Task: estimate the DFT (PBE) result for the (110) surface of TiNbSi4 (space group F222) (4.1 Å film).
Answer: work function 4.3 eV

Q: What does DFT (PBEsol) give for oxygen incorporated on the nitrogen sublattice (ON) in a sheet of titanium nitride iodide (TiNI) (1 out of 8) (remark: doubtful)?
A: The work function is 4.7 eV.

Task: estimate the DFT (PBEsol) result for a 2D sheet of graphite (carbon) (space group P63/mmc) (number of layers: 1) (remark: doubtful).
Answer: work function 4.3 eV
When C (graphene, P63/mmc) is measured, the work function is 4.5 eV (monolayer, UPS).

Q: What does DFT (PBEsol) give for a (001) slab of cubic niobium carbide (t_film = 9.0 Å)?
A: The work function is 3.5 eV.
In experiments on NbC (Fm-3m), the work function is 4.02 eV (298 K).

Task: estimate the DFT (PBEsol) result for a (010) slab of Co4SiGe (space group P21/m) (t_film = 5.6 Å).
Answer: work function 4.9 eV

Task: estimate the r2SCAN meta-GGA result for a (100) slab of WIrO4 (space group Cmmm) (t_film = 6.5 Å).
Answer: work function 5.9 eV

Q: What does DFT-LDA give for a film, in (100) orientation, of CoNiSi4 (thickness ≈ 8 Å, indexed as {110} in the underlying cubic cell)?
A: The work function is 5.2 eV.

Task: estimate the DFT (PBEsol) result for a film, in (010) orientation, of CoFe (~12 Å slab cut parallel to {110} of the cubic parent structure, with Mn occupying the outermost Fe sites).
Answer: work function 4.9 eV

Q: What does DFT-LDA give for a (10-10) slab of Ti2CrN3 (space group P-3m1) (t_film = 5.1 Å)?
A: The work function is 3.6 eV.

Task: estimate the DFT (PBEsol) result for a (111) slab of Fe3Ge (space group Pm-3m) (t_film = 4.1 Å).
Answer: work function 4.8 eV

Q: What does DFT (PBE) give for the (100) surface of TaAs (space group I41md) (8.7 Å film)?
A: The work function is 4.8 eV.

Task: estimate the DFT-LDA result for a (001) slab of C54 titanium digermanide (space group Fddd) (t_film = 11.0 Å).
Answer: work function 4.4 eV

Task: estimate the DFT (PBEsol) result for the (100) surface of Fe4Co (space group C2/m) (17.1 Å film).
Answer: work function 4.3 eV

Q: What does DFT (PBE) give for a (100) slab of tetragonal rutile vanadium dioxide (t_film = 6.8 Å)?
A: The work function is 5.5 eV.
Measurements on VO2 (P21/c) find a work function of 4.81 eV.

Task: estimate the DFT (PBE) result for the (110) surface of Pd2BC2 (space group I4/mmm) (6.1 Å film).
Answer: work function 4.9 eV

Task: estimate the DFT (PBE) result for a (10-10) slab of MoRuP (space group P-62m) (t_film = 21.0 Å).
Answer: work function 4.1 eV

Q: What does PBE+D3(BJ) give for a 2D sheet of PtSTe (space group P63mc) (number of layers: 1) (remark: doubtful)?
A: The work function is 4.0 eV.

Task: estimate the DFT-LDA result for a (110) slab of Al2Ru (space group Fm-3m) (t_film = 10.2 Å).
Answer: work function 4.7 eV

Task: estimate the revPBE result for a (001) slab of CoNiSi2 (space group P21) (t_film = 13.3 Å).
Answer: work function 4.5 eV

Task: estimate the PBE+D3(BJ) result for a 2D sheet of Sb2STe2 (space group R3m) (number of layers: 3) (remark: doubtful).
Answer: work function 3.9 eV
In experiments on Sb2STe2 (R-3m), the work function is 5 eV (single crystal, (0001) face, two-photon photoemission).

Task: estimate the DFT (PBE) result for a (100) slab of CoCuSi2 (space group Pmn21) (t_film = 6.8 Å).
Answer: work function 4.7 eV

Q: What does DFT (PBEsol) give for a (100) slab of WVO4 (space group Cmmm) (t_film = 6.6 Å) (remark: not the ground state)?
A: The work function is 4.6 eV.

Task: estimate the DFT (PBE) result for the (001) surface of RuPtGeSi (space group P21) (9.8 Å film).
Answer: work function 4.4 eV

Q: What does DFT (PBE) give for a film, in (110) orientation, of WGeSi (approx. thickness 12 Å, Ta instead of the outermost Ge)?
A: The work function is 4.4 eV.

Task: estimate the WC result for a (001) slab of Nb5Se2S2 (space group C2/m) (t_film = 20.8 Å).
Answer: work function 3.4 eV

Q: What does DFT (PBEsol) give for a (001) slab of Ta2NbC3 (space group I4/mmm) (t_film = 20.2 Å)?
A: The work function is 3.8 eV.

Q: What does r2SCAN meta-GGA give for a (100) slab of TiVCo2Si2 (space group Pmn21) (t_film = 7.2 Å)?
A: The work function is 4.6 eV.

Task: estimate the DFT (PBE) result for a (001) film of TiSi2 (about 7 Å thick, with W for the outermost Si).
Answer: work function 4.9 eV

Q: What does DFT (PBEsol) give for As substituting for Te in a sheet of MoTe2 (7.14% As) (remark: doubtful)?
A: The work function is 4.9 eV.

Task: estimate the r2SCAN meta-GGA result for the (010) surface of Ba3Al2Si2 (space group Immm) (12.5 Å film).
Answer: work function 3.1 eV

Task: estimate the DFT (PBE) result for a (101) slab of Rh2Cu (space group I4/mcm) (t_film = 9.1 Å).
Answer: work function 4.6 eV

Q: What does DFT (PBEsol) give for a (001) slab of pyrite-type nickel disulfide (t_film = 8.3 Å)?
A: The work function is 4.9 eV.